Q: What does B3LYP give for filled skutterudite PrRu4P12?
A: The bulk modulus is 158 GPa.
Experiment gives PrRu4P12 (Im-3) a bulk modulus of 207 GPa (give or take 12, at room temperature, by x-ray diffraction under pressure, on a powder).

Q: What does HSE06 give for HfB2O5 (P21/c)?
A: The bulk modulus is 240 GPa.
Experimentally, it has a bulk modulus of 223 GPa (single crystal, synchrotron single-crystal X-ray diffraction in a diamond anvil cell).

Q: What does PBE+D3 give for Cl1 Na1?
A: The bulk modulus is 28 GPa.
As measured, Cl1 Na1 (Fm-3m) has a bulk modulus of 24 GPa (rock salt).

Q: What does PBE0 give for A15 Mo3Si (Pm-3n)?
A: The bulk modulus is 279 GPa.

Task: estimate the r²SCAN result for alpha-WSi2.
Answer: bulk modulus 236 GPa
In the lab, it shows a bulk modulus of 222 GPa.

Task: estimate the LDA result for wolframite-type MnWO4.
Answer: bulk modulus 149 GPa
As measured, it has a bulk modulus of 131 GPa (single crystal, high-pressure single-crystal diffraction of Macavei and Schulz).

Q: What does optB86b-vdW give for δ-VN?
A: The bulk modulus is 331 GPa.
Experimentally, VN (Fm-3m) has a bulk modulus of 267.7 GPa (film, from elastic constants measured by line-focus acoustic microscopy).

Task: estimate the PBE+U result for Cr2 O3 (R-3c).
Answer: bulk modulus 205 GPa
In experiments on it, the bulk modulus is 234 GPa (eskolaite, single crystal, 298 K, adiabatic).

Q: What does r²SCAN, Reuss's bound, as under hydrostatic pressure give for Al1 Fe1 (Pm-3m)?
A: The bulk modulus is 103 GPa.
Experimentally, it has a bulk modulus of 138 GPa (298 K, isothermal).

Task: estimate the PBE result for HgIn2Te4 (I-42m).
Answer: bulk modulus 22 GPa
When it is measured, the bulk modulus is 29.9 GPa (defect stannite, single crystal, 77 K or room temperature, ultrasonic pulse superposition).

Q: What does optB86b-vdW give for Cl4 Cs2 Cu1 (Pnma)?
A: The bulk modulus is 16 GPa.
As measured, it has a bulk modulus of 15 GPa.

Task: estimate the r²SCAN0 result for titanite-type CaSi2O5 (C2/c).
Answer: bulk modulus 192 GPa
Experimentally, it has a bulk modulus of 178.2 GPa (single crystal, single-crystal X-ray diffraction to 5.9 GPa).

Q: What does r²SCANh give for Nb1 Se3 (P21/m)?
A: The bulk modulus is 32 GPa.

Q: What does r²SCANh give for B2 CsI?
A: The bulk modulus is 12 GPa.
Measurements on it find a bulk modulus of 12.6 GPa.

Task: estimate the vdW-DF2 result for ilmenite FeTiO3 (R-3).
Answer: bulk modulus 155 GPa
In the lab, it shows a bulk modulus of 177 GPa (high-pressure X-ray diffraction).

Task: estimate the rev-vdW-DF2 result for Tb3Fe5O12 (Ia-3d).
Answer: bulk modulus 157 GPa

Task: estimate the AFQMC, under hydrostatic pressure result for Ge (r2SCAN-optimized structure) (remark: in a supercell of 8 atoms, carried to the infinite crystal by the RPA).
Answer: bulk modulus 86 GPa
When it is measured, the bulk modulus is 77 GPa (experimental reference value).

Task: estimate the revPBE+D3 result for perovskite KMgF3 (Pm-3m).
Answer: bulk modulus 65 GPa
In the lab, it shows a bulk modulus of 75 GPa (cubic perovskite, adiabatic).

Q: What does PBE+D3 give for face-centered cubic Sr?
A: The bulk modulus is 12 GPa.
Experimentally, it has a bulk modulus of 11.6 GPa (298 K, isothermal).

Task: estimate the PBE+D3 result for galena (PbS).
Answer: bulk modulus 58 GPa
Measurements on it find a bulk modulus of 62 GPa (cubic, polycrystal, 293 K).

Q: What does PBE+U give for olivine Co2SiO4?
A: The bulk modulus is 129 GPa.
Measurements on it find a bulk modulus of 147.1 GPa (298 K, isothermal).

Task: estimate the PBE result for kagome metal CsTi3Bi5.
Answer: bulk modulus 22 GPa

Q: What does optB88-vdW give for rocksalt HfN (Fm-3m)?
A: The bulk modulus is 278 GPa.
Measurements on it find a bulk modulus of 260 GPa.

Q: What does HSE06 give for blue gold (AuIn2)?
A: The bulk modulus is 62 GPa.